Q: What does r2SCAN give for Ag3As2O6 in P6_3/mcm?
A: The cell volume per atom is 12.6 A^3/atom.

Q: What does r2SCAN give for a (151) slab of PbInPtPd in Cmcm?
A: The vacuum work function is 4.38 eV.

Task: estimate the HSE06 result for antimony(III) fluoride (SbF3) in Ama2.
Answer: computed E_g (direct) 6.34 eV and computed E_g^SOC 5.81 eV
In the lab, it shows an optical gap of 4.3 eV (UV-vis-NIR absorption edge).

Q: What does r2SCAN+rVV10 give for Ba7Ti4O15 in I4/mmm?
A: The magnetization M is 0.00 μ_B/atom.

Q: What does r2SCAN give for BaLaY4O8 in Pmc21?
A: The crystallographic density D_x is 5.95 g/cm³, the ΔE vs. competing phases is 67 meV atom⁻¹, the cohesive energy per atom is 6.79 eV per atom and the density of states at the Fermi energy is 0.11 per eV per atom.

Q: What does PBEsol give for CsSe4S5 in P-1?
A: The shear modulus G is 7 GPa and the Young's modulus E is 18 GPa.

Q: What does r2SCAN+rVV10 give for Si5C5H2 in P3m1?
A: The formation energy is -0.27 eV per atom.

Q: What does HSE06 give for Cs2SnSe3 in C2/m?
A: The computed E_g (direct) is 2.78 eV and the computed E_g^SOC is 2.75 eV.

Task: estimate the r2SCAN+rVV10 result for Ir2Gd3Te in Pmn2_1 (remark: with spin-orbit coupling).
Answer: ΔE vs. competing phases 40 meV atom⁻¹

Q: What does r2SCANh give for nickel tantalate (NiTa2O6) in P321?
A: The magnetization M is 0.00 μ_B/atom.

Q: What does r2SCAN give for Ti29N30 in P3m1?
A: The magnetization M is 0.00 μ_B/atom.

Task: estimate the r2SCAN+U+rVV10 result for CuSi2O5 in P2/m.
Answer: crystallographic density D_x 3.63 g/cm³ and ΔE vs. competing phases 61 meV atom⁻¹

Q: What does r2SCAN give for a (211) slab of Pd2Gd2O7 in Fd-3m (remark: may be polar)?
A: The E_surf is 1.91 J/m².

Q: What does r2SCAN0 give for Al16Hf6GeSiO40 in Pmm2?
A: The formation energy is -3.33 eV per atom.

Q: What does r2SCAN+rVV10 give for Ta4SiTe4 in P4/m (spin polarisation off)?
A: The cell volume per atom is 29.5 A^3/atom.
Experimentally, Ta4SiTe4 (Pbam) has a volume of 25.67 Å³/atom (diffraction).

Task: estimate the r2SCAN result for a (001) slab of Ru3Zr2Tb in P4/mmm.
Answer: vacuum work function 2.46 eV

Task: estimate the r2SCAN result for Hf2SrBaO6 in P4/mmm.
Answer: shear modulus G 107 GPa and Young's modulus E 266 GPa

Task: estimate the HSEsol result for palmierite-type strontium orthovanadate.
Answer: cell volume per atom 13.6 A^3/atom
Experimentally, Sr3V2O8 (R-3m) has a volume of 14.10 Å³/atom (diffraction).

Q: What does r2SCAN give for B2SO6 in P21/c?
A: The crystallographic density D_x is 2.43 g/cm³, the ΔE vs. competing phases is 32 meV atom⁻¹ and the cohesive energy per atom is 5.52 eV per atom.

Task: estimate the r2SCAN result for ZrPtBa3S6 in C2/c.
Answer: crystallographic density D_x 5.10 g/cm³, ΔE vs. competing phases 43 meV atom⁻¹ and cohesive energy per atom 5.12 eV per atom

Q: What does rev-vdW-DF2 give for bismuth sulfide iodide (BiSI) in P-3m1?
A: The cell volume per atom is 32.6 A^3/atom.
Experimentally, BiSI (Pnma) has a volume of 29.62 Å³/atom (diffraction).

Q: What does r2SCAN give for chalcopyrite silver aluminum disulfide?
A: The formation energy is -0.91 eV per atom.

Q: What does r2SCAN+rVV10 give for Cs4Rb2C32Te9 in Pmm2?
A: The crystallographic density D_x is 3.78 g/cm³, the cohesive energy per atom is 6.08 eV per atom and the density of states at the Fermi energy is 0.106 per eV per atom.

Q: What does r2SCAN give for Ti32CuC28 in R32?
A: The formation energy is -0.93 eV per atom.

Task: estimate the HSE06 result for Tl3InTiGeO10 in P21/m.
Answer: formation energy -1.39 eV per atom

Task: estimate the PBEsol result for YSiO in R-3m.
Answer: magnetization M 0.00 μ_B/atom

Task: estimate the r2SCAN result for a (10-13) slab of GaCuBa in P6_3/mmc.
Answer: vacuum work function 2.47 eV

Task: estimate the HSE06 result for Ni3Mg4O8 in Cmmm.
Answer: cell volume per atom 9.5 A^3/atom

Task: estimate the r2SCAN+rVV10 result for InCa3As3 in Pnma.
Answer: crystallographic density D_x 4.27 g/cm³, ΔE vs. competing phases -13 meV atom⁻¹ and cohesive energy per atom 3.83 eV per atom

Task: estimate the r2SCAN result for Ta3Si in Cmcm.
Answer: cell volume per atom 16.9 A^3/atom

Q: What does r2SCAN+rVV10 give for a (100) slab of PtBa2H4 in Pnma (remark: may be polar)?
A: The E_surf is 0.76 J/m².

Q: What does r2SCAN give for Sn6InBiTe8 in P4/mmm?
A: The cell volume per atom is 32.5 A^3/atom.